Computed values

## KLuO2 in P63/mmc, +4.5% shear strain between [1-100] and [11-20]
B3PW91 results
calculated bandgap energy: 5.6 eV

## α-SnS in Pnma
optB86b-vdW results
average volume per atom: 24 Å³/atom
lab value: volume = 24.19 Å³/atom (diffraction)